formula  space group  system  method  remark  result  observed
LiPb2O6I  Fm-3m  -  MACE-MPA-0 (machine-learned potential)  -  polycrystalline longitudinal sound velocity 3.782 km/s; polycrystalline transverse sound velocity 1.667 km/s; Debye temperature derived from elastic moduli 236.6 K  -
In6N5P  Cm  -  GFN1-xTB (tight binding)  -  bulk elastic modulus 72 GPa  -
K2PbSnF6  P4/mmm  -  r²SCAN  -  D_calc 4.081 g/cm^3; mean nearest-neighbour (NN) spacing 2.529 angstrom; lattice parameter a 4.729 angstrom; cell length c 9.428 angstrom; mean K-site bond distance (CN = 12) 3.341 angstrom  -
SrCaO2  R-3m  -  rigid-ion Morse (force field)  -  bulk elastic modulus 95 GPa  -
SnS2  -  ultrathin sheet  PBE+D3  -  VBM depth below vacuum 6.81 eV  -
ordered Ge0.9Si0.1  I-4m2  +2.4% (001) biaxial strain, out-of-plane dimension fixed  PET-OMat-S (machine-learned potential)  -  total energy per atom referenced to zero strain 11.05 meV/atom; average in-plane stress (tensile positive) 2.960 GPa  -
alpha-BeCl2  Ibam  -  r2SCAN+D3(BJ)  -  lattice parameter a 5.143 angstrom; b-axis lattice constant 9.683 angstrom; cell length c 5.201 angstrom; D_calc 2.049 g/cm^3; mean nearest-neighbour (NN) spacing 2.026 angstrom; smallest first-neighbour distance of beryllium 2.026 angstrom  a = 5.285, b = 9.807, c = 5.227 Å (diffraction, on the paper's own axes), density 1.9 g/cm³ (orthorhombic)
ThCr2Si2-type SrCo2P2  I4/mmm  -  LDA  doubtful  average volume per atom 15.3 Å^3/atom  volume 16.71 Å³/atom (diffraction)
Pb4Nb2O9  P-3m1  -  PBE0@PBE  -  calculated Eg^dir 4.489 eV  -
La2ScLuO6  Pm  -  PBE  -  D_calc 5.911 g/cm^3; mean nearest-neighbour (NN) spacing 2.135 angstrom; lattice parameter a 6.289 angstrom; b-axis lattice constant 4.030 angstrom; cell length c 6.855 angstrom; conventional unit cell angle β 106.3 deg  -
L12 LaPb3  Pm-3m  +2% biaxial strain in the (001) plane  r2SCAN+SOC  -  average volume per atom 30.7 Å^3/atom  unstrained LaPb3 (Pm-3m): volume 29.52 Å³/atom (diffraction)
monoclinic HfO2  P21/c  +3% (100) biaxial strain  PET-OMat-S (machine-learned potential)  -  average volume per atom 12.1 Å^3/atom  unstrained HfO2 (P21/c): volume 11.53 Å³/atom (diffraction)